Simulation summary

| Formula | Symmetry | System | Method | Remark | Result | experiment |
|---|---|---|---|---|---|---|
| cobalt metal | - | (0001) film, about 10 Å thick, with Ir for the outermost Co | r²SCAN | - | magnetic moment per atom 1.24 μ_B/atom | - |
| Mo$_4$Ta$_5$ | #139 | - | HSE | doubtful: it includes the strain energy of another functional's geometry | ΔH$_f$ -0.18 eV atom⁻¹ | - |
| Ag2ZnCl4 | I-4 | - | r2SCAN+D3(BJ) | doubtful: it includes the strain energy of another functional's geometry | ΔH$_f$ -0.94 eV atom⁻¹ | - |
| body-centered cubic gold | - | (311) surface, 3.4 Å film | HSE | - | E$_{vac}$ − E$_F$ 5.12 eV | Au (Fm-3m): work function 5 eV |
| tantalum(IV) sulfide | #166 | substitutional silver impurity at the tantalum site, 1 in 8 | r2SCAN+D3(BJ) | - | lattice constant a 3.423 Å; unit cell dimension c 35.51 Å; average distance from the dopant site to its 6 nearest neighbors 2.555 Å; relative change in volume per atom 2.135 % | - |
| BCP$_2$Ru$_4$Y$_2$ | #12 | - | r²SCAN | - | ΔH$_f$ -0.82 eV atom⁻¹ | - |
| Cd$_4$Hg$_2$S$_3$Te$_3$ | #8 | - | HSE | - | computed band gap 0.63 eV | - |
| ordered SrAuP$_{0.5}$As$_{0.5}$ | #187 | - | r²SCAN | - | lattice constant a 4.421 Å; unit cell dimension c 8.504 Å; mass density 7.789 g/cc; average nearest-neighbor distance 2.801 Å; shortest interatomic distance 2.552 Å | - |
| ordered Ga$_{0.6}$Al$_{0.4}$P | #5 | (100) surface, 17.2 Å film | HLE16 | - | ionization potential (IP) 5.91 eV | - |
| NbPd$_2$Si$_2$W | #11 | (010) surface, 7.4 Å film | r2SCAN+SOC | doubtful: it includes the strain energy of another functional's geometry | surface energy σ 2.31 J/m^2 | - |
| Zr3S2Se3Te | Cm | sheet, 1 layer | HSE06+D3 | - | EA 4.94 eV | - |
| BaIn$_2$Y | #123 | - | GAM | doubtful: it includes the strain energy of another functional's geometry | ΔH$_f$ -0.28 eV atom⁻¹ | - |
| D022 niobium trialuminide | #139 | - | HSE | - | D(E) averaged from about 0.4 eV below to about 0.4 eV above E$_F$ 0.121 states/eV per atom | - |
| MoCuAl2 | P4/mmm | - | PBEsol+DMFT | - | highest long-lived on-site d-electron moment in the paramagnetic (PM) phase 0.351 μ_B; largest instantaneous d-shell magnetic moment 1.718 μ_B | - |
| gallium monosulfide | #166 | substitutional vanadium impurity at the sulfur site, 12.5% V | DFT-LDA | - | computed E$_{gap}$ (HOMO-LUMO) 0.000 eV | - |
| Ag2CdSiSe3Te | Cm | - | TASK | - | computed max. energy gap near E$_F$ 1.408 eV; computed E$_{gap}$ (HOMO-LUMO) 1.408 eV | - |
| tellurium | #221 | (001) surface, 13.0 Å film | GGA-PBEsol | - | E$_{vac}$ − E$_F$ 4.74 eV | Te (P3121): work function 4.95 eV |
| NiTi$_2$ | #227 | substitutional lead impurity at the titanium site (14-fold site), 1 in 16 | GGA-PBEsol | - | substitution energy E$_{sub}$ 0.12 eV | - |
| Cu3Zn | I4/mmm | Au substituting for Cu (site 2 of 2), 1 in 24 | HSE | - | substitution energy E$_{sub}$ -0.22 eV | - |
| In3BAs2Sb2 | Cm | (010) surface, 10.5 Å film | HSE | - | ionization potential (IP) 5.06 eV | - |
| germanium(II) iodide | #186 | sheet, 4 layers | HSEsol | - | EA 3.66 eV | - |
| Ir$_5$Sc$_4$Ti | #123 | - | DFT-LDA | doubtful: it includes the strain energy of another functional's geometry | ΔH$_f$ -1.01 eV atom⁻¹ | - |
| FeScZr$_2$ | #62 | - | r²SCAN | - | lattice constant a 6.312 Å; b lattice parameter 8.905 Å; unit cell dimension c 5.722 Å; mass density 5.850 g/cc; average nearest-neighbor distance 2.510 Å; shortest interatomic distance 2.497 Å | - |
| GdMnSi | P4/nmm | neutral Si vacancy, 24-atom cell | HSE | - | D(E) averaged from about 0.4 eV below to about 0.4 eV above E$_F$ 0.498 states/eV per atom; degree of spin polarisation around E$_F$ -23.28 %; total magnetization of the cell 92.03 μ_B; max. atomic spin moment m$_s$ 7.344 μ_B | - |